1. YOCl (yttrium oxychloride) (R-3m, No. 166): r2SCAN+rVV10 mean atomic volume 19.1 Å3/atom [experiment: YOCl (P4/nmm): volume = 16.75 Å³/atom (diffraction)]